Computed values

Cu2AlPSe4 in I-4, No. 82; DFT-HSE06; calculated band gap Eg: 0.76 eV
ZrO2 in I4/mmm; DFT-PBE; calculated band gap Eg: 4.26 eV [measured: ZrO2 (P21/c): band gap = 5.5 eV]
layered lithium niobite; an optimally tuned hybrid with spin-orbit coupling; calculated band gap Eg: 2.36 eV
Ra4Bi2O in I4/mmm; DFT-HSE06; calculated band gap Eg: 0.97 eV
LaYAu2Ge2 in P-6m2, No. 187; DFT-r2SCAN; calculated band gap Eg: 0.00 eV
CsLiSn2S5 in P1, No. 1; DFT-r2SCAN; calculated band gap Eg: 1.86 eV
RhIr2Te3Cl3 in Cmc2_1, No. 36; DFT-HSE06; calculated band gap Eg: 1.99 eV
Li3TaO4 in Pmn21; DFT-HSE06; calculated band gap Eg: 7.00 eV [measured: Li3TaO4 (alloy, Fm-3m): band gap = 4.65 eV]
lithium zinc orthogermanate (Li2ZnGeO4) in Pmn2_1, No. 31; DFT-HSE06; calculated band gap Eg: 5.04 eV
Ra2AcNbO6 in C2/m; DFT-r2SCAN; calculated band gap Eg: 3.51 eV
Lu3YAc4O12 in P-1, No. 2, start: r²SCAN; GW (G₀W₀@r2SCAN); calculated band gap Eg: 6.25 eV
Sr2OsH6 in Fm-3m; DFT-PBE; calculated band gap Eg: 2.41 eV
NaTmMg2Pb4 in I4/mmm, No. 139; DFT-r2SCAN (remark: 4f levels left out); calculated band gap Eg: 0.00 eV
HgSi2O5 in C2, No. 5; r2SCANh; calculated band gap Eg: 4.80 eV
dipotassium hexaiodoplatinate (K2PtI6) in Fm-3m, No. 225; DFT-HSE06; calculated band gap Eg: 0.95 eV [measured: K2PtI6 (P4/mnc): band gap = 1.36 eV (powder)]
TlPd2Te3 in R-3m, No. 166; DFT-r2SCAN; calculated band gap Eg: 0.18 eV
BaSi6ON8 in Imm2, No. 44; DFT-HSE06; calculated band gap Eg: 5.62 eV
HgSiF6 in R-3; DFT-HSE06; calculated band gap Eg: 5.25 eV
calcium yttrium aluminate (CaYAlO4) in P4/nmm, No. 129; DFT-r2SCAN; calculated band gap Eg: 4.15 eV
CsAgSc2S4 in R-3m; DFT-HSE06; calculated band gap Eg: 2.37 eV
Rh2B in Pnma, No. 62; DFT-r2SCAN; calculated band gap Eg: 0.00 eV
wurtzite BeO in P63mc; DD-RSH-CAM; calculated band gap Eg: 11.71 eV [measured: band gap = 10.59 eV (wurtzite)]
CaLu4Au5 in Cmcm, No. 63; DFT-r2SCAN; calculated band gap Eg: 0.00 eV
KSnAs in P63mc; DFT-HSE06; calculated band gap Eg: 0.84 eV [measured: band gap = 0.65 eV (powder, diffuse reflectance)]
anhydrous calcium sulfate (CaSO4) in P6_422, No. 181; DFT-HSE06; calculated band gap Eg: 7.60 eV
LiBS2O8 in P-4, No. 81; DFT-HSE06; calculated band gap Eg: 8.81 eV
UFeNi in Imma; DFT-r2SCAN; calculated band gap Eg: 0.00 eV
YScS3 in Fddd; DFT-HSE06; calculated band gap Eg: 2.40 eV
KNbO3 in P4mm; r2SCAN+rVV10; calculated band gap Eg: 2.00 eV
HgAs2O6 in P-31m; DFT-HSE06; calculated band gap Eg: 2.64 eV
alpha-rubidium azide; DFT-HSE06; calculated band gap Eg: 5.51 eV
LaHfO2N in Ima2; an optimally tuned hybrid with spin-orbit coupling; calculated band gap Eg: 3.67 eV [measured: LaHfO2N (Pnma): band gap = 3.35 eV]